Calculated properties

crystal, method, mean hole mass [mₑ], lab value
defect chalcopyrite CdGa2S4, "r²SCAN+rVV10, averaged at 300 K", 1.29, "hole mass 0.59 m_e (single crystal, 10 K, analysis of measured exciton spectra)"